Formula & Symmetry & Method & Volume [Å³ per atom] & observed \\
\hline
rhombohedral CS14 & R-3m, rhombohedral & rVV10 & 25 & volume = 25.30 Å³/atom (diffraction) \\